We ran PET-OMAD-S (machine-learned potential) on LuInGaAlO6 (space group Cm) (-1.2% uniaxial strain along [010]) and found that its mean atomic volume is 11.0 Å³/atom. We ran SevenNet-l3i5 (machine-learned potential) on Pt4GeSi3 (space group #31) (+3.6% biaxial strain parallel to (010)) and found that its mean atomic volume is 16.2 Å³/atom. When PtAl4 (space group Ccce) is calculated with DFT-PBEsol, the mean atomic volume is 17.5 Å³/atom. When SnSi4C5 (space group #156) is calculated with DFT-PBE, the mean atomic volume is 11.6 Å³/atom. We ran SevenNet-0 (machine-learned potential) on In3Ga2P3As2 (space group #160) and found that its mean atomic volume is 25.3 Å³/atom. When zinc-blende GaAs (space group #216) is calculated with DFT (LDA), the mean atomic volume is 22.0 Å³/atom. In experiments on GaAs (F-43m), the volume is 22.59 Å³/atom (diffraction). We ran RPBE on CuO (space group #131) (under an applied pressure of 6 GPa) and found that its mean atomic volume is 11.2 Å³/atom. Measurements on CuO (C2/c) at ambient pressure find a volume of 10.13 Å³/atom (diffraction). We ran PET-MAD-S 1.6+D3(BJ) (machine-learned potential) on AlB5N5P (space group #8) and found that its mean atomic volume is 11.7 Å³/atom.